According to PW91, Sb2AsPO10 (space group C2, monoclinic) (ε_[001] = +1.5%, uniaxial) has a calculated direct band gap of 2.025 eV.

In the lab, Ni (Fm-3m) shows an ordered moment of 0.62 μB (for Ni, neutron scattering). At the GGA-PBEsol level, hcp Ni (space group P63/mmc, hexagonal) shows an average DOS within approximately ±0.2 eV of the Fermi level of 2.063 states/eV per atom, an electron spin polarization in an energy window around E_F of -82.97 % and a maximum site-projected spin moment of 0.682 μB.

At the r²SCAN level, ordered HgS0.25Se0.5Te0.25 (space group P3m1, trigonal) shows a cell volume per atom of 30.1 Å^3/atom.

According to r²SCAN, cubic ReO3 (space group Pm-3m, cubic) (ε_[001] = +2%, uniaxial) (remark: without LO-TO splitting) has a maximum zone-center phonon frequency (no LO-TO splitting) of 684 1/cm.

At the rev-vdW-DF2 level, ordered W0.25Mo0.75Se2 (space group Pmm2, orthorhombic) ((010) in-plane biaxial strain of -3.6%, no out-of-plane cell relaxation) shows a calculated VBM–CBM gap of 0.85 eV.

At the GGA-PBE level, HfRuP (space group P-62m, hexagonal) (remark: doubtful: it includes the strain energy of another functional's geometry) shows a ΔE_f of -1.08 eV atom⁻¹.

At the RPBE level, GaAs (ε_[110] = +2%, uniaxial) shows a minimum optical phonon frequency ω_min at the Γ point (imaginary modes negative) of 241.2 1/cm.

At the PBE+D3(BJ) level, Hf3NbS8 (space group P2/m, monoclinic) (+3% uniaxial deformation along [010], cell otherwise fixed) (remark: doubtful) shows an average DOS within approximately ±0.4 eV of the Fermi level of 0.260 states/eV per atom.

According to HSE06@PBE, ordered Mg0.25Cd0.5Zn0.25O (space group Pm, monoclinic) (+3.6% shear, axes [100] and [010]) has a calculated VBM–CBM gap of 2.03 eV.

At the GFN1-xTB (tight binding) level, ordered W0.5Mo0.5S2 (space group Pm, monoclinic) shows a cell volume per atom of 17.2 Å^3/atom.

Measurements on Bi (R-3m) find a = 4.546, c = 11.862 Å (trigonal) and a density of 9.75 g/cm³ (arsenic structure). According to GGA-PBEsol, rhombohedral Bi (space group R-3m) has a lattice constant a of 4.524 Å, a unit-cell edge length c of 11.63 Å, a density of 10.10 g/cm³, an average nearest-neighbor distance of 3.077 Å, a distance from bismuth to the closest atom in its first coordination shell of 3.077 Å and a distance from bismuth to the furthest atom in its first coordination sphere of 3.446 Å.

According to GGA-PBE, a 2D sheet of GeBi2Te4 has a calculated VBM–CBM gap of 0.33 eV.

At the PBE+D3(BJ) level, HgSnN2 (space group P-6m2) shows a density of 8.095 g/cm³, an average nearest-neighbor distance of 2.105 Å, a lattice constant a of 3.646 Å, a unit-cell edge length c of 6.187 Å and an average nearest-neighbor distance at the 3-coordinate Sn site of 2.105 Å.

At the GGA-PBEsol level, PbSnAs2 (space group I-42d, tetragonal) shows a cell volume per atom of 28.3 Å^3/atom.

Measurements on AlN (F-43m) find a smallest direct gap of 5.93 eV (film, spectroscopic ellipsometry). According to HSE06, zinc-blende AlN ((001) in-plane biaxial strain of +1.6%, no out-of-plane cell relaxation) has a calculated direct band gap of 5.147 eV.

According to GGA-PBEsol, KGaOSe (space group Pmm2) has an average DOS within approximately ±0.2 eV of the Fermi level of 0.208 states/eV per atom and an average v_F of 3.952 10⁵ m/s.